LDA gives MgSc2SnO [P4/mmm] a density of states within about 0.2 eV of the Fermi level of 0.655 states/eV per atom.
GW (G0W0@PBEsol) gives cubic hafnium(IV) nitride (-3% biaxial strain in the (110) plane) a calculated band gap of 1.63 eV. Experiment gives unstrained Hf3N4 (I-43d) a band gap of 1.8 eV (at an unstated temperature, by x-ray absorption and emission).
HSE12s gives Pd7Cu [Fmmm] a volume of 14.6 Å³/atom.
HSE06 gives SnGeSTe [Pm] (+1.5% uniaxial strain along [010]) a calculated band gap of 0.93 eV.